Computed values

In the lab, NiMn (Pm-3m) shows a volume of 13.23 Å³/atom (diffraction). According to r²SCAN, B2 NiMn [Pm-3m] has a volume per atom of 12.5 Å^3/atom.